Calculations on CuNaTe<sub>4</sub>Y<sub>2</sub> in R3m with r2SCAN+rVV10 yield an average volume per atom of 29.4 Å^3/atom.
With r2SCAN meta-GGA, we obtain for Cu<sub>2</sub>O<sub>4</sub>W in Fmm2 an average volume per atom of 13.2 Å^3/atom. When Cu2O4W (P1) is measured, the volume is 12.58 Å³/atom (diffraction).
With r2SCAN+rVV10, we obtain for K2SeAt6 in P4/mnc an average volume per atom of 41.4 Å^3/atom.
With r2SCAN meta-GGA, we obtain for B<sub>2</sub>Mg<sub>2</sub>Ni<sub>7</sub>Sc in R-3m an average volume per atom of 11.7 Å^3/atom.
Calculations on NaSe<sub>6</sub>Ta<sub>2</sub> in C2/m with r2SCAN meta-GGA yield an average volume per atom of 25.1 Å^3/atom.
With r2SCAN meta-GGA, we obtain for Al2WO6 in P-31m an average volume per atom of 9.3 Å^3/atom.
With r2SCAN meta-GGA, we obtain for HfNPZn in R-3m an average volume per atom of 14.9 Å^3/atom.
With r2SCAN+rVV10, we obtain for CdCu<sub>2</sub>O<sub>4</sub> in C2/m an average volume per atom of 11.3 Å^3/atom.
With DFT (PBE), we obtain for Ni2Si in P-62m an average volume per atom of 11.1 Å^3/atom. As measured, Ni2Si (P63/mmc) has a volume of 10.51 Å³/atom (diffraction).
With r2SCAN+rVV10, we obtain for MnOSiU in P4/nmm an average volume per atom of 15.8 Å^3/atom.
Calculations on LaMg<sub>2</sub>Ni<sub>9</sub> in R-3m with DFT (PBEsol) yield an average volume per atom of 13.2 Å^3/atom.
Calculations on Br<sub>2</sub>CsGeI in P4mm with r2SCAN+rVV10 yield an average volume per atom of 35.8 Å^3/atom.
With r2SCAN meta-GGA, we obtain for Cs2RhH5 in P4/mmm an average volume per atom of 20.1 Å^3/atom.
With r2SCAN+rVV10, we obtain for RhSbSe in P2<sub>1</sub>3 an average volume per atom of 19.9 Å^3/atom.
With DFT (PBEsol), we obtain for L12 Fe<sub>3</sub>Pt in Pm-3m an average volume per atom of 12.0 Å^3/atom. When Fe3Pt (Pm-3m) is measured, the volume is 12.97 Å³/atom (diffraction).
Calculations on Hf<sub>9</sub>Re<sub>2</sub>Ta<sub>3</sub> in P6<sub>3</sub>/mmc with DFT (PBEsol) yield an average volume per atom of 20.1 Å^3/atom.
Calculations on CaO<sub>6</sub> in I-42d with r2SCAN meta-GGA yield an average volume per atom of 15.0 Å^3/atom.
Calculations on Cr2P in P-62m (no spin) with r2SCAN meta-GGA yield an average volume per atom of 11.3 Å^3/atom. As measured, Cr2P (Imm2) has a volume of 12.10 Å³/atom (diffraction).
Calculations on cadmium aluminum selenide in R-3m with HSEsol yield an average volume per atom of 24.8 Å^3/atom. As measured, CdAl2Se4 (I-4) has a volume of 25.20 Å³/atom (diffraction).
With r2SCAN meta-GGA, we obtain for Eu<sub>2</sub>F<sub>4</sub>H in R-3m an average volume per atom of 14.3 Å^3/atom.
Calculations on Be<sub>2</sub>Fe<sub>5</sub>P in I4/mmm with r2SCAN meta-GGA yield an average volume per atom of 10.5 Å^3/atom.
Calculations on BaMnON in P4/nmm with r2SCAN meta-GGA yield an average volume per atom of 15.0 Å^3/atom.
Calculations on LaN<sub>5</sub>Y<sub>4</sub> in C2/m with r2SCAN meta-GGA yield an average volume per atom of 15.4 Å^3/atom.
Calculations on NaPS<sub>3</sub> in P2<sub>1</sub> with HSE06 hybrid DFT yield an average volume per atom of 24.7 Å^3/atom.
Calculations on lithium tungstate(IV) with DFT (PBE) yield an average volume per atom of 10.5 Å^3/atom. When Li2WO4 (C2/c) is measured, the volume is 10.36 Å³/atom (diffraction).
Calculations on Co<sub>3</sub>Ni in P6<sub>3</sub>/mmc with DFT (PBE) yield an average volume per atom of 10.9 Å^3/atom.
Calculations on SrCaO2 in R-3m with r2SCAN+rVV10 yield an average volume per atom of 15.3 Å^3/atom.
With r2SCAN meta-GGA, we obtain for H<sub>3</sub>LuZr in R-3m an average volume per atom of 11.5 Å^3/atom.
With HSEsol, we obtain for Ba<sub>2</sub>HgO<sub>6</sub>W in I4/m an average volume per atom of 14.5 Å^3/atom.
With r2SCAN+rVV10, we obtain for Cs2AuBi in Pmma an average volume per atom of 52.2 Å^3/atom.
Calculations on SrFe2O4 in P2/c with r2SCAN+U yield an average volume per atom of 13.2 Å^3/atom. Experiment gives SrFe2O4 (P21/c) a volume of 14.32 Å³/atom (diffraction).
With DFT (PBE), we obtain for BeLiN<sub>5</sub>Si<sub>3</sub> in P2<sub>1</sub> an average volume per atom of 9.2 Å^3/atom.